| Crystal | Symmetry | Case | Functional | Remark | IP [eV] | measured |
|---|---|---|---|---|---|---|
| SnSiO4 | I41/amd | (110) surface, 4.6 Å film | DFT-PBEsol | - | 7.91 | - |
| In3GaSe4 | Pm | sheet, 1 layer | PBE+D3 | doubtful | 5.91 | - |
| low cristobalite (SiO$_2$) | - | (001) surface, 7.1 Å thick | WC | - | 7.87 | SiO2 (amorphous): ionisation energy 9.4 eV |
| Gd$_2$O$_3$ | - | thin film exposing the (0001) face, roughly 12 Å in thickness, outermost O sites occupied by Se | DFT-PBEsol | - | 6.27 | - |
| (010)-oriented baddeleyite-type HfO$_2$ surface | - | 7.7 Å thick | DFT-PBEsol | - | 3.74 | - |
| (010)-oriented monoclinic ordered AlP$_{0.75}$As$_{0.25}$ surface | Cm | 9.8 Å thick | PW91 | - | 5.52 | - |
| rhombohedral SbVC$_2$ | R3m | 2D sheet, layer number N = 1 | PBE+D3(BJ) | doubtful | 5.87 | - |
| TiO2 | Pnma | (001) surface, 18.0 Å film | WC | - | 6.43 | TiO2 (P42/mnm): ionisation energy 7.36 eV (single crystal, (001) face, photoelectron spectroscopy) |
| (11$\bar{2}$0)-oriented hexagonal KCaCO$_3$F surface | P$\bar{6}$m2 | 5.2 Å thick | DFT-HSE06 | - | 6.87 | - |
| (110)-oriented zinc-blende AlSb surface | - | 11.0 Å thick | r2SCAN+D3(BJ) | - | 5.06 | ionisation energy 5.15 eV (single crystal, (110) face, photoelectric threshold) |
| (001)-oriented α-ZnP$_2$ surface | P4$_3$2$_1$2 | 4.6 Å thick | DFT-PBE | - | 4.99 | - |
| (110)-oriented tetragonal ordered Mg$_{0.6}$Zn$_{0.4}$O surface | I4/mmm | 6.4 Å thick | DFT-PBEsol | - | 4.99 | - |
| (001)-oriented scheelite-type YVO$_4$ surface | - | 5.7 Å thick | DFT-PBE | - | 7.33 | - |
| (110)-oriented orthorhombic TiSnS$_4$ surface | Imma | 10.2 Å thick | DFT-PBE | - | 6.27 | - |
| Sn2ZnO3 | C2/m | (100) surface, 4.4 Å film | HSE06@PBE | - | 5.23 | - |
| SnPtSe4 | C2/c | sheet, 1 layer | PBE+D3(BJ) | - | 5.89 | - |